Simulation summary

PET-OMAD-S (machine-learned potential) run on GeP, sheet, +0.75% biaxial strain in its plane finished: lowest optical phonon frequency at Γ (imaginary shown as negative) = 60.32 1/cm
PBEsol run on Ni3Co4Fe7 in P4/mmm, at 8 GPa finished: volume per atom = 11 Å3/atom
r2SCAN+D3(BJ) run on MgSn5O6 in P4mm, at 4 GPa finished: volume per atom = 16 Å3/atom
r2SCAN run on Cu3Sr2O4Br2 in I4/mmm finished: net spin moment = 0.1 μB/atom
RPBE run on AlGa2P3 in Cmc2_1, Cmc21 order with 44% unlike pairs (remark: doubtful: it includes the strain energy of another functional's geometry) finished: formation energy per atom = -0.5 eV atom⁻¹
r2SCAN run on Ni in Im-3m finished: volume per atom = 11 Å3/atom; vs observed: Ni (Fm-3m): volume = 10.94 Å³/atom (293 K, diffraction)
PBEsol run on ZrV in Pm-3m finished: unit-cell parameter a = 3.318 Å, D_calc = 6.465 g/cm^3, average nearest-neighbor distance ⟨dNN⟩ = 2.873 Å, d_min(V–first shell) = 2.873 Å, longest center-to-vertex distance in the V coordination polyhedron = 2.873 Å
TPSS run on AuScGe in P6_3mc finished: volume per atom = 19 Å3/atom; vs observed: volume = 18.34 Å³/atom (diffraction)
PBE run on Ca2PtZn in Amm2, -1.6% uniaxial strain along [010] finished: longest center-to-vertex distance in the Zn coordination polyhedron = 2.587 Å, average lateral strain = 0.504 %
PBE run on MnP-type IrSi in Pnma finished: volume per atom = 14 Å3/atom; vs observed: volume = 13.99 Å³/atom (diffraction)
PBE run on CaTiO3 in P4mm, on the lattice of PbTiO3 finished: average nearest-neighbor distance ⟨dNN⟩ = 1.973 Å, average Ca-site bond length (4 nearest neighbors) = 2.355 Å
r2SCAN run on InGa3P4 in P3m1 finished: formation energy per atom = -0.4 eV atom⁻¹
SevenNet-0 (machine-learned potential) run on Sr2BiTaO6 in R-3 (remark: without LO-TO splitting) finished: maximum zone-center phonon frequency (no LO-TO splitting) = 727 1/cm
PBE run on GeCrTe3, ultrathin sheet, +2% biaxial strain in its plane finished: net spin moment = 0.6 μB/atom
r2SCAN run on SnTi2Ba3O9 in Cmmm, -3% biaxial strain in the (001) plane, other dimensions held (remark: doubtful) finished: directional harmonic mean hole mass ⟨1/mh*⟩⁻¹ = 1.186 m_e
PBEsol run on TaSc2AsN4 in P-6m2, on the lattice of Sc2TaSbN4 (remark: doubtful) finished: density of states within about 0.2 eV of the Fermi energy = 0.098 states/eV per atom
r2SCAN run on Fe2BaP2Br2 in C2/m finished: net spin moment = 0.6 μB/atom
PBEsol run on Sn3GeSi2N8 in Pm, -2.4% biaxial strain in the (001) plane (remark: doubtful) finished: directional harmonic mean hole mass ⟨1/mh*⟩⁻¹ = 1.331 m_e
PBEsol run on CdHgSeTe in P3m1, -0.5% uniaxial strain along [0001] finished: unit-cell parameter a = 4.468 Å, unit-cell parameter c = 7.264 Å, D_calc = 6.870 g/cm^3, average nearest-neighbor distance ⟨dNN⟩ = 2.697 Å, d_min(Hg–first shell) = 2.661 Å, longest center-to-vertex distance in the Hg coordination polyhedron = 2.780 Å
PBE0@PBE run on GaLuPAs in Pmm2 finished: calculated energy band gap = 1.6 eV
SCAN run on MgAs2O5 in Cmcm (remark: doubtful: it includes the strain energy of another functional's geometry) finished: formation energy per atom = -1.6 eV atom⁻¹
r2SCAN run on WHfCSi in R3m, +1.6% biaxial strain in the (0001) plane finished: volume per atom = 14 Å3/atom
rev-vdW-DF2 run on Ge2Sb2Se5 in P-3m1 (remark: doubtful: the gap is so narrow that the bands may be crossed or inverted) finished: calculated energy band gap = 0.0 eV
PBEsol run on Ni3Co in P4/mmm finished: density of states within about 0.2 eV of the Fermi energy = 1.550 states/eV per atom, average band velocity magnitude at EF = 1.858 10⁵ m/s, spin polarisation near the Fermi level = -78.34 %, maximum spin magnetic moment on a single atom = 1.760 μ_B; vs observed: Ni3Co (Fm-3m): ordered moment = 1.9 μB (for Co, neutron diffraction)